With r²SCAN+U, we obtain for AgHgMo2F16 (P-1) an enthalpy of formation of -2.2 eV per atom.

With r2SCAN meta-GGA, we obtain for CoFeO3 (Pna21) an average volume per atom of 10 Å^3/atom.

With r2SCAN meta-GGA, we obtain for ScFe12 (I4/mmm) a maximum atomic magnetic moment μ_max of 2.89 μB, a saturation magnetization of 2.13 T, an unsigned degree of spin polarisation at EF of 46 % and a min(E_non-FM) − EFM of 186 meV per magnetic atom.

With r²SCAN+rVV10, we obtain for ilmenite-type MnGeO3 (R-3) an enthalpy of formation of -2.0 eV per atom.

With r2SCAN meta-GGA, we obtain for Hf3GeO8 (I-42m) an enthalpy of formation of -3.3 eV per atom.

With r²SCAN+D4, we obtain for α-TeO2 (P4_12_12) an enthalpy of formation of -1.1 eV per atom. In the lab, it shows a formation enthalpy of -322.7 kJ/mol.

With r²SCAN+U, we obtain for BiMnOsO6 (P312) a mass density of 8.20 g/cm³.

With DFT (PBE), we obtain for Cs2CoSiO4 (Cmc2_1) a maximum atomic magnetic moment μ_max of 2.29 μB, a saturation magnetization of 0.00 T and a min(E_non-FM) − EFM of -8 meV per magnetic atom.

Calculations on MgNiCl4 (R-3m) with r²SCAN+U (remark: the magnetic order is undecided) yield a maximum atomic magnetic moment μ_max of 1.68 μB, a saturation magnetization of 0.18 T and a min(E_non-FM) − EFM of 0.0 meV per magnetic atom.

With AFQMC on cohesion (with the RPA's size correction), we obtain for Ag2IBr (P4/mmm) an auxiliary-field QMC cohesive energy E_coh of 2.55 eV per atom and a correlation fraction of the cohesive energy (E_coh^corr/E_coh) of 47 %.

Calculations on SiN (P-3m1) with r2SCAN meta-GGA yield a mass density of 2.77 g/cm³, an energy above the lowest-energy combination of other phases of 320 meV per atom and an E_coh of 5.53 eV per atom. As measured, SiN (phase not stated) has a density of 3.17 g/cm³ (silicocyanogen, (Si2N2)x).

Calculations on Cs2P4O11 (C2) with r2SCAN meta-GGA yield a mass density of 3.12 g/cm³, an energy above the lowest-energy combination of other phases of -11 meV per atom and an E_coh of 5.04 eV per atom.

Calculations on SiO2 (I4/mcm) with DFT (PBE) yield an enthalpy of formation of -2.4 eV per atom. When SiO2 (amorphous, vitreous) is measured, the formation enthalpy is -903.49 kJ/mol (298 K).

Calculations on Cs2FeGeSe4 (C2) with r2SCAN meta-GGA yield an enthalpy of formation of -0.9 eV per atom.

With HSE06 hybrid DFT, we obtain for Lu4Hf3N4S6 (Pm) an enthalpy of formation of -2.0 eV per atom.

Calculations on LuBiSe3 (C2/m) with r²SCAN+rVV10 yield an average volume per atom of 29 Å^3/atom.

With r²SCAN+U, we obtain for AgNiCoF6 (P4_2/m) an enthalpy of formation of -2.0 eV per atom.

With r²SCAN+U, we obtain for NaAgCrF6 (C2/c) an enthalpy of formation of -2.5 eV per atom.

With HSE06 hybrid DFT, we obtain for TlNiCl3 (P63/mmc) a calculated min. direct gap of 3.83 eV.

Calculations on K4Nb2S11 (C2) with HSE06 hybrid DFT yield a calculated min. direct gap of 2.46 eV.

Calculations on YFeB4 (Pbam) with r2SCAN meta-GGA (remark: the magnetic order is undecided) yield a maximum atomic magnetic moment μ_max of 1.63 μB, a saturation magnetization of 0.30 T, an unsigned degree of spin polarisation at EF of 33 % and a min(E_non-FM) − EFM of 0.0 meV per magnetic atom.

Calculations on CsMnCl3 (P6_3/mmc) with r²SCAN+U+rVV10 yield a mass density of 3.52 g/cm³ and an energy above the lowest-energy combination of other phases of -19 meV per atom. Experiment gives CsMnCl3 (CsMnCl3 I (rhombohedral, 9-layer), R-3m) a density of 3.48 g/cm³ (immersion).

With r2SCAN meta-GGA, we obtain for Li5Nd2Zn3Sb6 (R3m) an enthalpy of formation of -0.7 eV per atom.

With r2SCAN meta-GGA, we obtain for Sc2NiSb2 (Pn-3m) a net magnetization of 0.0 μB/atom.

With r²SCANh, we obtain for Be2GeSiN4 (I-42m) a calculated energy band gap of 4.6 eV.

With DFT (PBE), we obtain for VP2O7 (Cm) an average volume per atom of 10 Å^3/atom. As measured, VP2O7 (P21) has a volume of 12.38 Å³/atom (diffraction).

Calculations on Ge2S3I2 (P-3) with r²SCAN+D4 yield an enthalpy of formation of -0.4 eV per atom.

Calculations on Ti2Cu3 (I4/mmm) with r2SCAN meta-GGA yield a maximum atomic magnetic moment μ_max of 0.48 μB, a saturation magnetization of 0.00 T, an unsigned degree of spin polarisation at EF of 0.0 % and a min(E_non-FM) − EFM of -3 meV per magnetic atom.

Calculations on Tl3VBr5 (P6_3/mcm) with r²SCAN+U yield an enthalpy of formation of -1.0 eV per atom.

With r2SCAN meta-GGA, we obtain for TiO2 (I4/mmm) an enthalpy of formation of -3.3 eV per atom. As measured, TiO2 (phase not stated) has a formation enthalpy of -944.7 kJ/mol, or -3.264 eV/atom (298 K).

Calculations on LaPt5As (P4/mmm) with DFT (PBE) yield an enthalpy of formation of -0.6 eV per atom.

Calculations on CsOsF6 (F-43m) with r2SCAN meta-GGA yield a mass density of 3.80 g/cm³, an energy above the lowest-energy combination of other phases of 41 meV per atom and an E_coh of 4.15 eV per atom.